DFT results

We ran DFT-r2SCAN on MnFe<sub>3</sub>N [P4/mmm, #123] and found that its volume is 11 Å³/atom.
We ran DFT-r2SCAN on MgMn<sub>2</sub>Pd<sub>4</sub>Sb [P4/mmm, #123] and found that its energy of formation is -0.5 eV/atom.
We ran DFT-HSE06 on Li<sub>5</sub>CuF<sub>6</sub> [C2/m, #12] and found that its net moment is 0.0 μB/atom.
We ran DFT-HSE06 on NaTlRe<sub>2</sub>O<sub>8</sub> [I-4, #82] and found that its calculated band gap is 3.9 eV.
When Ra2BiPaO6 [R-3] is calculated with HSE06 with spin-orbit coupling, the calculated band gap is 3.3 eV.
We ran DFT-PBE on Li2LaGaSe4 [I-42m] and found that its calculated least direct gap is 1.62 eV.
When BaSbO<sub>2</sub>Cl [Cmcm, #63] is calculated with optB86b-vdW, the calculated band gap is 3.0 eV.
We ran DFT-PBE on NpRh2Sb2 [I4/mmm] and found that its volume is 21 Å³/atom.
When hexagonal Laves phase FeBe<sub>2</sub> is calculated with DFT-r2SCAN, the largest atomic moment is 2.39 μB, the magnetisation is 0.96 T, the size of the spin polarisation at Fermi level is 2 % and the lead of parallel spins over the best other order is 122 meV per magnetic atom. As measured, it has a saturation moment per atom of 0.65 μB (magnetization).
We ran DFT-PBE on Rb3SnF5 [I4cm] and found that its density is 3.72 g/cm³ and its cohesive energy is 3.78 eV/atom.
We ran DFT-r2SCAN on Na<sub>7</sub>Fe<sub>3</sub>O<sub>8</sub> [C2, #5] and found that its density is 3.13 g/cm³ and its cohesive energy is 4.09 eV/atom.
When monoclinic FeRbCl4 [P21, monoclinic] is calculated with r²SCAN+U+rVV10, the volume is 29 Å³/atom. Experiment gives FeRbCl4 (Pnma) a volume of 31.08 Å³/atom (293 K, diffraction).
When MnV<sub>2</sub>O<sub>6</sub> (manganese(II) metavanadate) [P2<sub>1</sub>/c, #14] is calculated with r²SCAN+U, the energy of formation is -2.3 eV/atom. Experiment gives MnV2O6 (C2/m) a formation enthalpy of -477.9 kcal/mol (powder, 298.15 K, from the elements, solution calorimetry).
When LaRhIn<sub>4</sub> [Pmma, #51] is calculated with the RPA on formation and cohesion (on PBEsol's orbitals) (remark: from fcc In), the formation energy by the RPA is -0.52 eV per atom.
We ran DFT-PBE on GdWB<sub>4</sub> [Cmmm, #65] and found that its volume is 11 Å³/atom.
We ran r²SCAN+rVV10 on Ag<sub>2</sub>PO<sub>3</sub> [P-31m, #162] and found that its density is 6.30 g/cm³, its energy above competing phases is 191 meV/atom and its cohesive energy is 4.33 eV/atom.